First-principles data

[r2SCAN+rVV10] melonite (nickel ditelluride): energy of exfoliation = 35.8 meV/Å²
[GGA-PBEsol] SrSi4O9 [P-6c2]: volume = 11.9 Å3/atom
[r2SCAN+rVV10] Au2ScYb [Fm-3m]: volume = 20.6 Å3/atom
[r²SCAN] kieserite (MgSO4·H2O): volume = 9.9 Å3/atom [lab value: volume = 9.88 Å³/atom (diffraction)]